Computed values

ordered Sn$_{0.25}$Si$_{0.25}$Ge$_{0.5}$ [P3m1], [11$\bar{2}$0] axis strained uniaxially by +1.2%
functional: PET-MAD-S 1.6+D3(BJ) (machine-learned potential)
energy relative to the unstrained cell: 0.928 meV/atom
uniaxial stress, positive in tension: 1.006 GPa

InAlO3 [R3m]
functional: PBE+D3(BJ)
density: 5.701 g/cm³
mean distance to the nearest neighbour: 1.945 Å
lattice constant a: 3.257 Å
lattice constant c: 18.05 Å
mean distance from the O site to its first shell of neighbours: 1.969 Å

Al3AsSb2 [P3m1], +3% shear strain between [0001] and [1-100]
functional: HSE06@PBE
computed smallest direct gap: 1.021 eV

SiO2 [Fd-3m], +3.6% uniaxial strain along [001]
functional: r2SCAN
volume: 17.0 Å³/atom
experimental value: unstrained SiO2 (Fd-3m): volume = 15.04 Å³/atom (diffraction)

magnesium cobalt fluoride (Mg$_3$CoF$_8$) [Cmmm], (100) in-plane biaxial strain of -1%
functional: PBEsol
longest distance from F to its first shell of neighbours: 2.026 Å
strain normal to the (100) plane: 0.434 %

ordered W$_{0.5}$Mo$_{0.5}$Te$_2$ [P$\bar{6}$m2]
functional: LDA+SOC
volume: 24.0 Å³/atom

indium copper oxide (InCu$_3$O$_2$) [R$\bar{3}$m], pressure: 10 GPa
functional: PET-OMAD-S (machine-learned potential)
volume: 13.4 Å³/atom

InAlPAs [Pmm2], on the lattice of InAlPSb
functional: PBE
elastic Debye temperature: 316.3 K

gold cadmium zirconium selenide (Au$_6$CdZrSe$_6$) [R3]
functional: PBEsol
electron effective mass: 0.20 m_e

BiFeO3 [P4mm]
functional: rSCAN
largest spin moment on one atom: 3.927 μB
experimental value: BiFeO3 (R3c): ordered moment = 3.8 μB (for Fe, approximate)

ZrSiO$_4$ [P$\bar{3}$m1]
functional: optB88-vdW
volume: 23.1 Å³/atom
experimental value: ZrSiO4 (I41/amd): volume = 10.86 Å³/atom (diffraction)

Fe [I4/mmm], (110) in-plane biaxial strain of -2.4%
functional: PBE
magnetic moment: 0.00 μB/atom
experimental value: Fe (bct, I4/mmm): saturation moment per atom = 2.2 μB (40 K, 0.8 nm film on MgO(001), Au capped, polarised neutron reflection)

W3MoSe8 [Pmm2], +3% biaxial strain in the (010) plane
functional: PBE0@PBE
computed smallest direct gap: 2.238 eV

yttrium scandium indium nitride (Y$_2$ScInN$_4$) [P2/m], (010) in-plane biaxial strain of -0.5%
functional: PBE
computed band gap: 0.77 eV

VO$_2$(R)
functional: LDA
density of states within about 0.2 eV of the Fermi level: 0.692 states/eV per atom
spin polarisation near the Fermi level: 39.87 %
largest spin moment on one atom: 0.727 μB

aluminum tantalum oxide (AlTaO$_4$) [P$\bar{4}$m2]
functional: rev-vdW-DF2
remark: doubtful
hole mass (harmonic mean over directions): 1.019 m_e

zirconium molybdenum oxide (ZrMoO$_6$) [Pmm2], (100) in-plane biaxial strain of -3%
functional: RPBE
density of states within about 0.2 eV of the Fermi level: 0.946 states/eV per atom

PbSi3 [P3m1]
functional: vdW-DF-C09
density of states within about 0.2 eV of the Fermi level: 0.183 states/eV per atom
mean Fermi velocity: 3.928 10⁵ m/s

rhombohedral Bi$_2$Se$_3$ [R$\bar{3}$m]
functional: PBE+D3(BJ)
bulk modulus: 38 GPa
experimental value: bulk modulus = 32.9 GPa (powder, equation-of-state fit)

Ge$_2$Al$_2$Te$_5$ [P$\bar{3}$m1], (0001) in-plane biaxial strain of -2.4%
functional: LDA
volume: 25.1 Å³/atom

ordered HfSi$_{0.75}$Ge$_{0.25}$ [Cmmm]
functional: LDA
volume: 16.9 Å³/atom

ZnHgSeTe [P3m1]
functional: PBE
remark: without LO-TO splitting
highest zone-center phonon: 182 cm-1

hexagonal GaTe
functional: r2SCAN+D4
remark: without LO-TO splitting
highest zone-center phonon: 288 cm-1
experimental value: GaTe (P63/mmc): highest zone-centre phonon = 287.3 cm⁻¹ (film, 9 nm, Raman)

MoW$_3$S$_7$Se [P3m1], [1$\bar{1}$00] axis strained uniaxially by -1.5%
functional: PBE
hole mass (harmonic mean over directions): 0.876 m_e

sodium platinum oxide (Na$_2$PtO$_2$) [Immm], (001) in-plane biaxial strain of +1.2%
functional: PBE
computed smallest direct gap: 1.791 eV

rock-salt BaS, (001) in-plane biaxial strain of +1.5%
functional: PBE
remark: without LO-TO splitting
highest zone-center phonon: 147 cm-1
experimental value: unstrained BaS (Fm-3m): highest zone-centre phonon = 150 cm⁻¹ (infrared reflection TO mode)

α-BiB$_3$O$_6$ [C2], [001] axis strained uniaxially by -2.4%
functional: r2SCAN
lowest optical phonon at the zone centre (negative if imaginary): 134.9 cm⁻¹
mean electronic relative permittivity: 3.354
long-wavelength refractive index (mean over directions): 1.831
experimental value: unstrained BiB3O6 (C2): refractive index = 1.7854 (single crystal, middle principal value); unstrained BiB3O6 (monoclinic, C2): electronic permittivity = 3.3 (single crystal, along c, 300 K, polarized IR reflectivity)

ordered In$_{0.5}$Ga$_{0.5}$S, two-dimensional crystal, biaxial in-plane strain ε = +3%
functional: HSE06@PBE
remark: doubtful
electron affinity: 4.50 eV

ZrGe$_2$O$_6$ [C222]
functional: r2SCAN
remark: doubtful
hole mass (harmonic mean over directions): 3.536 m_e

magnesium zirconium tin oxide (Mg$_4$ZrSnO$_8$) [P2/m]
functional: PBEsol
remark: doubtful
mean distance from the Zr site to its 6 nearest neighbours: 2.092 Å

YLuSi2O7 [C2], +2.25% uniaxial strain along [010]
functional: MACE-MPA-0 (machine-learned potential)
volume: 13.2 Å³/atom

Cu$_4$As$_2$Se [P$\bar{6}$m2]
functional: optB88-vdW
volume: 19.5 Å³/atom